DFT results

Ge2Si in P4_32_12
functional: r2SCAN, on the structure from r2SCANh, of the electrons alone, at long wavelengths
refractive index n (r2SCAN): 4.663
r2SCAN birefringence: 0.402

α-bismuth orthotantalate
functional: r2SCANh
formation enthalpy: -2.4 eV per atom

HfBi6Te2 in P-3m1
functional: r2SCAN+rVV10
net magnetic moment μ: 0.0 Bohr magnetons per atom

Cd4SeS3 in P-43m, wavelength: 405, thickness: 500, diameter: 20, bias: 1.2, gap: HSE06, bands: semilocal
functional: a photodiode's simulation (drift-diffusion, with HSE06's gap and AMSET on r2SCAN's bands)
photodiode 3 dB bandwidth: 35.92 GHz
quantum efficiency under 405 nm illumination: 99 %
bandwidth-efficiency product (BEP): 35.54 GHz
saturation current density J_sat: 6071.8 A/cm²

Na2Ga2SiP4 in P-42_1m
functional: r2SCAN
calculated band gap: 0.5 eV

NaAg3Si2O6 in Pca21, temperature: 300
functional: Boltzmann equation in r2SCAN+rVV10
average κ_L at 300 K (BTE, r2SCAN): 1.12 W m-1 K-1
r2SCAN BTE phonon thermal conductivity κ_ph in the direction of poorest heat conduction at 300 K: 0.84 W m-1 K-1
κ_L,max/κ_L,min at 300 K (r2SCAN, BTE): 1.85
average frequency-normalised phonon broadening at 300 K from r2SCAN including dispersion interactions: 5.0 %
wave-like tunneling fraction of the lattice thermal conductivity at 300 K from r2SCAN with van der Waals corrections: 50 %

delafossite copper scandium oxide in R-3m
functional: r2SCANh
calculated band gap: 3.3 eV
lab value: optical gap = 3.88 eV (3-layer polytype, powder, UV-vis absorption spectra)

2H-tungsten telluride in P6_3/mmc
functional: rev-vdW-DF2
average volume per atom: 25 Å^3/atom